formula & space group & case & method & result & experiment \\
\hline
CuO2 & Cmcm & - & PBE+D3(BJ) & electronic density of states near the Fermi level (within about 0.2 eV) 0.742 states/eV per atom & - \\
antifluorite K2OsBr6 & - & +1% axial strain in the [001] direction & GGA-PBEsol & volume per atom 29.6 Å3/atom & unstrained K2OsBr6 (Fm-3m): volume 30.35 Å³/atom (diffraction) \\